With PBE+U, we obtain for triclinic cobalt bismuth oxide (CoBi2O6) (space group P1) a maximum spin magnetic moment on a single atom of 2.950 μ_B. Calculations on monoclinic Mn2SiWO7 (space group Cm) with RPBE yield a maximum spin magnetic moment on a single atom of 4.324 μ_B. With HSE03, we obtain for monoclinic bismuth ruthenium iron oxide (Bi2RuFeO6) (space group C2/m) (at 3 GPa) a maximum spin magnetic moment on a single atom of 4.178 μ_B. With DFT (r2SCAN), we obtain for PbCoF4 (space group I4/mcm) a maximum spin magnetic moment on a single atom of 2.760 μ_B. Calculations on hexagonal gadolinium mercury silicide (Gd2HgSi3) (space group P6/mmm) with PBE+U yield a maximum spin magnetic moment on a single atom of 6.940 μ_B. With DFT-PBEsol, we obtain for rhombohedral intermetallic FeRhNi2 (space group R-3m) (remark: doubtful) a maximum spin magnetic moment on a single atom of 2.587 μ_B. Calculations on monoclinic lithium iron cobalt oxide (Li2FeCoO4) (space group C2/m) with AM05 yield a maximum spin magnetic moment on a single atom of 3.770 μ_B. Calculations on monoclinic MnCoOS (space group Cm) (+1% uniaxial strain along [010]) with PBE+D2 yield a maximum spin magnetic moment on a single atom of 3.623 μ_B. With LDA+U, we obtain for rhombohedral iron bromide (FeBr3) (space group R-3) a maximum spin magnetic moment on a single atom of 3.940 μ_B. In experiments on it, the ordered moment is 4.9 μB (single crystal, for Fe, 4.8 K, single-crystal neutron diffraction). With WC, we obtain for MnCr2O4 (space group I41md) (+1.5% biaxial strain in the (100) plane) a maximum spin magnetic moment on a single atom of 4.286 μ_B. With DFT-PBE, we obtain for calcite-type MnCO3 (-1% biaxial strain in the (10-10) plane) a maximum spin magnetic moment on a single atom of 4.387 μ_B, an E(ε) − E(0) of 1.190 meV/atom and an average in-plane stress (tensile positive) of -1.580 GPa. In experiments on unstrained MnCO3 (calcite, R-3c), the ordered moment is 5 μB (for Mn). With PBE+U, we obtain for Rb2Na4Fe2O5 (space group P42/mnm) a maximum spin magnetic moment on a single atom of 3.630 μ_B. Calculations on monoclinic LiCrOF3 (space group P2_1) with PBE+U yield a maximum spin magnetic moment on a single atom of 2.290 μ_B. With hybrid DFT (HSE06), we obtain for corundum V2O3 (space group R-3c) a maximum spin magnetic moment on a single atom of 1.517 μ_B. In experiments on it, the ordered moment is 1.2 μB (for V). Calculations on LiCoF4 (space group P21/c) (+1% uniaxial strain along [100]) with DFT-PBE (remark: not the ground state) yield a maximum spin magnetic moment on a single atom of 3.115 μ_B, an E(ε) − E(0) of 0.069 meV/atom and a uniaxial normal stress (compression negative) of 0.531 GPa. Experimentally, LiCoF4 (P21/c) has an ordered moment of 3.62 μB (for Co, at 2 K, by neutron diffraction, on a powder). Calculations on orthorhombic FeVBO4 (space group Pnma) with PBE+U yield a maximum spin magnetic moment on a single atom of 3.740 μ_B. Calculations on tetragonal Pb4MoWCr2O12 (space group I4/mmm) with HSEsol (remark: not the ground state; doubtful) yield a maximum spin magnetic moment on a single atom of 2.746 μ_B. Calculations on tetragonal strontium titanium zirconium oxide (SrTi2ZrO6) (space group P4/mmm) (at 8 GPa) with DFT-PBE (remark: doubtful) yield a maximum spin magnetic moment on a single atom of 0.001 μ_B. With DFT-PBE, we obtain for tetragonal manganese gallium selenide (MnGa2Se4) (space group I-42m) (-1.6% biaxial strain in the (001) plane) a maximum spin magnetic moment on a single atom of 4.069 μ_B, an E(ε) − E(0) of 3.257 meV/atom and an average in-plane stress (tensile positive) of -1.189 GPa. Experimentally, unstrained MnGa2Se4 (I-4) has an ordered moment of 4.8 μB (for Mn, neutron powder diffraction at 4.2 and 3 K). With RPBE, we obtain for tetragonal manganese mercury sulfide (MnHgS2) (space group P-4m2) (remark: not the ground state) a maximum spin magnetic moment on a single atom of 4.235 μ_B. With DFT-PBEsol, we obtain for Cs4Fe2S5 (space group Cm) (remark: not the ground state) a maximum spin magnetic moment on a single atom of 2.941 μ_B. Calculations on monoclinic copper vanadium oxide (Cu6V2O7) (space group P2_1/c) with PBE+U yield a maximum spin magnetic moment on a single atom of 1.120 μ_B. With DFT-PBE, we obtain for rhombohedral gadolinium silver sulfide (GdAgS2) (space group R3m) (-3.6% biaxial strain in the (0001) plane) a maximum spin magnetic moment on a single atom of 6.775 μ_B, an E(ε) − E(0) of 18.58 meV/atom and an average in-plane stress (tensile positive) of -3.219 GPa. With DFT-PBE, we obtain for rhombohedral magnesium nickel copper phosphide (MgNi3CuP10) (space group R3m) a maximum spin magnetic moment on a single atom of 0.000 μ_B.